We ran PW91 on the GaAl2P3 (010) surface (space group Imm2) (11.6 Å thick film) and found that its ionization potential is 5.61 eV.
We ran GGA-PBE on the YSc4N5 (100) surface (space group C2/m) (18.6 Å thick film) (remark: doubtful: it includes the strain energy of another functional's geometry) and found that its surface energy is 2.91 J/m².
We ran PBE+D3(BJ) on a two-dimensional crystal of Pt3SSe5 (space group R3) (number of layers: 2) and found that its cleavage energy is 0.67 J/m².
We ran GGA-PBE on Ba3EuO4 (space group Pm-3m) and found that its bulk modulus is 73 GPa.
We ran PBE0@PBE on the GeSiO4 (001) surface (space group P21) (7.1 Å thick film) and found that its ionization potential is 9.91 eV.
We ran GGA-PBE on a (11-20) film of SrPbCl4 (about 8 Å thick ({110} on the underlying cubic axes), with Hg for the outermost Pb) and found that its mean distance to the nearest neighbour is 2.690 Å, its height between the outermost atoms is 5.662 Å and its distance from a replaced site to the nearest atom of the rest of the film is 2.438 Å.
We ran GFN1-xTB (tight binding) on Si4Sn3Ge (space group Fmm2) and found that its volume is 25.6 Å³ per atom.
When a sheet of Ga2TeSe (space group P3m1) (2 layers) is calculated with HSE06@PBE, the calculated band gap is 1.60 eV. As measured, GaTe0.5Se0.5 (alloy, monoclinic, C2/m) has a band gap of 1.8 eV (nanostructure, photoluminescence).
We ran AM05 on Se at the N position (Se_N) (site 1 of 2) in β-silicon nitride (1 out of 16) and found that its calculated widest gap near the Fermi level is 1.711 eV and its calculated gap between filled and empty levels is 0.000 eV. As measured, undoped Si3N4 (amorphous) has a band gap of 5.0 eV (298 K).
We ran HSE06@PBE on the InAl2P2As (100) surface (space group Imm2) (8.0 Å thick film) and found that its calculated band gap is 2.03 eV.
We ran vdW-DF-cx on a neutral Li self-interstitial (Li_i) in octalithium plumbate (space group R-3) (30-atom supercell) (remark: doubtful) and found that its net spin moment of the cell is 0.123 μB and its largest spin moment on one atom is 0.027 μB.
When a two-dimensional crystal of ZrSnSe2S2 (space group P2/m) (number of layers: 2) is calculated with PBE+D3(BJ), the cleavage energy is 0.38 J/m².